Calculated properties

compound & symmetry & case & theory & result & observed \\
\hline
cubic STO & Pm-3m, #221 & ε_biax = +1.5% in the (001) plane & PBEsol & volume 12 Å³ per atom & unstrained SrTiO3 (Pm-3m): volume 11.85 Å³/atom (diffraction) \\
α-NiS & P63/mmc & - & PBE & resistivity times mean free path, ρλ (in the basal plane) 15.26 10⁻¹⁶ Ω m²; resistivity times mean free path, ρλ (along c) 7.261 10⁻¹⁶ Ω m² & - \\